Computed values

We ran TM on NbNi (Pmma) and found that its average volume per atom is 13.9 A^3/atom.
We ran SevenNet-l3i5 (machine-learned potential) on V4Pd (Fmmm) (at 12 GPa) and found that its average volume per atom is 13.2 A^3/atom.
When Ni5In2 (Cccm) is calculated with PET-OMat-S (machine-learned potential), the average volume per atom is 13.6 A^3/atom.
We ran rVV10 on C18H12ClN3O3 (P-1) (pressure: 8 GPa) and found that its average volume per atom is 7.8 A^3/atom. In the lab, C18H12ClN3O3 (P-1) at ambient pressure shows a volume of 10.51 Å³/atom (293 K, diffraction).
When TaSi3CGe3 (P3m1) is calculated with PBEsol, the average volume per atom is 18.5 A^3/atom.
We ran BEEF-vdW on Mg2WMo (P4mm) and found that its average volume per atom is 18.5 A^3/atom.
We ran PBEsol on hcp Ti (-0.5% (11-20) biaxial strain) and found that its average volume per atom is 16.5 A^3/atom. As measured, unstrained Ti (P63/mmc) has a volume of 17.64 Å³/atom (diffraction).
When MgZrF6 (P4/mmm) is calculated with SevenNet-0 (machine-learned potential), the average volume per atom is 17.1 A^3/atom.